First-principles data

Crystal & Space group & experiment & Theory & V/N [Å³ per atom] \\
\hline
Ca$_2$BiS & R$\bar{3}$m & - & r²SCAN+rVV10 & 27.4 \\
Ba2MgHfS5 & Cmc21 & - & r²SCAN+rVV10 & 25.1 \\
Co$_3$Ir$_5$ & Cmmm & - & DFT (r2SCAN) & 13.2 \\
K3Bi2NpTe6 & C2/m & - & r²SCAN+rVV10 & 36.6 \\
Na2CdPtO4 & P2/m & - & DFT (r2SCAN) & 12.0 \\
NbNi4Zn5 & P4/mmm & - & DFT (r2SCAN) & 12.4 \\
Ca3Si2O6(OH)2·2H2O & Cc & volume = 10.23 Å³/atom (diffraction) & DFT (r2SCAN) & 10.2 \\
Fr2Np2O7 & C2/m & - & r²SCAN+U & 20.1 \\
GdCd$_2$ & P6/mmm & - & DFT (r2SCAN) & 24.6 \\
VCu3Zn2 & P4/mmm & - & DFT (r2SCAN) & 12.6 \\
C$_{16}$H$_{24}$Cl$_4$CuN$_2$ & C2 & volume = 11.25 Å³/atom (293 K, diffraction) & r²SCAN+rVV10 & 10.4 \\
Cs$_2$TcF$_7$ & C2/c & - & DFT (r2SCAN) & 18.4 \\
ScVAu$_4$ & P4/mmm & - & DFT (r2SCAN) & 17.5 \\
CsAgCu2I4 & I222 & - & r²SCAN+rVV10 & 37.4 \\
La$_3$Al$_5$S$_{12}$ & Ia$\bar{3}$d & - & DFT (r2SCAN) & 21.9 \\
Sr$_2$MgSnO$_5$ & Cmc2$_1$ & - & DFT (r2SCAN) & 13.8 \\
ZrTi$_2$Nb & Pmma & - & DFT (r2SCAN) & 19.0 \\
Na3Co(AsO4)(BO3) & P21/m & - & r²SCAN+U & 11.5 \\
SrCaAu4 & Immm & - & DFT (r2SCAN) & 24.0 \\
Hf$_2$ZrN & Cmmm & - & DFT (r2SCAN) & 17.6 \\
SrMgAu$_{10}$ & Pmmm & - & DFT (r2SCAN) & 20.7 \\
KCuThSe$_3$ & Cmcm & - & r²SCAN+rVV10 & 27.1 \\
LaMg$_2$CrH$_8$ & P$\bar{3}$m1 & - & DFT (r2SCAN) & 9.5 \\
BaIr$_6$Ga$_{12}$ & R$\bar{3}$m & - & DFT (r2SCAN) & 17.3 \\